Computed values

Q: What does optB86b-vdW give for Po2Te in C2?
A: The average volume per atom is 35.9 Å³/atom.

Task: estimate the r2SCAN meta-GGA result for NiAs-type CrTe in P63/mmc.
Answer: average volume per atom 23.8 Å³/atom
When it is measured, the volume is 21.31 Å³/atom (diffraction).

Task: estimate the r2SCAN meta-GGA result for Ni3Be3P in R3m.
Answer: average volume per atom 9.8 Å³/atom

Task: estimate the r²SCAN+rVV10 result for MoTeSe in Pm.
Answer: average volume per atom 23.6 Å³/atom